Computed values

According to DFT-r2SCAN, the LaAg2Al2(103) surface in #129 has a work function of 3.78 eV. According to DFT-PBEsol, Zr2C in #164 has a volume of 16.9 Å³/atom. According to RPBE, the Nd2Co2Al(001) surface in #71 (remark: relaxed again to a b axis 8% longer than its try's) has an adsorption energy of N by RPBE of -1.40 eV. At the DFT-HSE06 level, NiTiTeO6 in #102 shows a net magnetic moment of 0.00 μB/atom. Experimentally, Ca2CdAs2 (Cm) has a band gap of 1.0 eV (UV/vis absorption). According to DFT-HSE06, Ca2CdAs2 in #8 has a calculated band gap of 1.42 eV. At the DFT-PBEsol level, a dilute solid solution of lithium in Ti2Si in #140 shows a heat of solution of Li of 1.43 eV, a heat of solution of Li at saturation of 1.43 eV and a change of volume by one atom of Li of 1.7 Å³. At the a search for surface states (r2SCAN+rVV10) level, Ag3BiTe3 in R-3 (face: (0 0 1)) (remark: a narrow gap among heavy atoms, without spin-orbit coupling) shows a calculated part of the gap that surface states fill of 0.32 eV, a calculated reach of filled surface states into the gap of 0.00 eV and a calculated reach of empty surface states into the gap of 0.32 eV. At the r2SCAN+rVV10 level, CsI2 in I4/mmm shows a net magnetic moment of 0.00 μB/atom. At the DFT-r2SCAN level, the Zr4GaC2(130) surface in #63 shows a surface energy of 1.79 J/m2. According to DFT-r2SCAN, YSc5N6 in #12 has a net magnetic moment of 0.00 μB/atom. According to HSEsol, Sc16InGe7Se32 in P-43m has a formation energy of -1.40 eV/atom. At the DFT-r2SCAN level, the Er3S4(201) surface in #65 shows an adsorption energy of whole H2 in r2SCAN of -0.19 eV. According to DFT-r2SCAN, LiMg4Sc(PO4)4 in #2 has a density of 2.70 g/cm³, an energy above competing phases of 45 meV/atom and a cohesive energy of 5.61 eV/atom. At the GW (G₀W₀@r2SCAN) level, K2CdTe2 in #72 (start: r²SCAN) shows a calculated band gap of 3.38 eV. At the DFT-r2SCAN level, YCuPb in P63mc shows a formation energy of -0.51 eV/atom. At the DFT-r2SCAN level, interstitial oxygen (O_{i}) in ZrNi2Si2 in #139 shows a binding energy of one added O atom of 1.05 eV, a volume that one added O atom takes up of 12.0 Å³ and a change of the cell's net moment with one O atom added of 0.00 μB. According to r2SCAN+rVV10, Ba7Sb3O2 in #139 has a density of 5.52 g/cm³, an energy above competing phases of 15 meV/atom, a cohesive energy of 4.26 eV/atom and a states at Fermi level of 0.40 per eV per atom. According to DFT-r2SCAN, Pr2Ti3O8Cl2 in #60 has a bulk modulus of 91 GPa. At the DFT-r2SCAN level, Ta2N in #162 shows a share of the equilibrium shape on {0001} of 10.2 %. At the RPBE level, the Sr3Pt2Zn3(010) surface in #63 shows an adsorption energy of H by RPBE of -0.17 eV, an adsorption energy of CO by RPBE of -0.67 eV and an adsorption energy of H less that of CO by RPBE of 0.50 eV. At the DFT-HSE06 level, Ba6Mn5O16 in #64 shows a calculated band gap of 3.72 eV. At the r2SCAN+rVV10 level, LiTlMgSe3 in #8 shows a volume of 26.6 Å³/atom. At the r2SCAN+rVV10 level, Cu2Ga2Se3S in #5 shows a formation energy of -0.59 eV/atom. According to DFT (LDA), the LaPd3Pt2(221) surface in #65 has a work function of 4.53 eV. According to r2SCAN+rVV10, D8₈ Mn5Si3 has an elongation of the equilibrium shape of 1, a flatness of the equilibrium shape of 1.17, a share of the equilibrium shape on its main form of face of 38 %, a mean surface energy of the equilibrium shape of 2.191 J/m², a formation energy of a 5 nm particle of -0.192 eV per atom and a sphericity of the equilibrium shape of 0.98. At the RPBE level, monoclinic CoGe (compare: structure) shows a volume in RPBE of 13.70 Å³ per atom and a formation energy in RPBE of -0.157 eV per atom. At the DFT-r2SCAN level, Ba6CeO8 in #225 shows a volume of 21.7 Å³/atom. According to DFT-r2SCAN, the Ti4TaN4(310) surface in #87 (remark: on (310), next to Ta and Ti) has an energy of H2's fragments side by side in r2SCAN of -1.41 eV. At the DFT-r2SCAN level, the Ag2In2TeSe3(110) surface in #5 shows a surface energy of 0.32 J/m2. At the DFT-r2SCAN level, a dilute solid solution of aluminum in GaZr4N3 in #194 shows a heat of solution of Al of -0.59 eV, a heat of solution of Al at saturation of 0.03 eV and a change of volume by one atom of Al of 1.2 Å³. When OsAs2 (Pnnm) is measured, the density is 11.21 g/cm³ (omeiite). At the r2SCAN+rVV10 level, omeiite (OsAs2) shows a density of 11.12 g/cm³, an energy above competing phases of -194 meV/atom and a cohesive energy of 5.16 eV/atom. According to DFT-PBEsol, Fe2VAl in #225 has a bulk modulus of 240 GPa.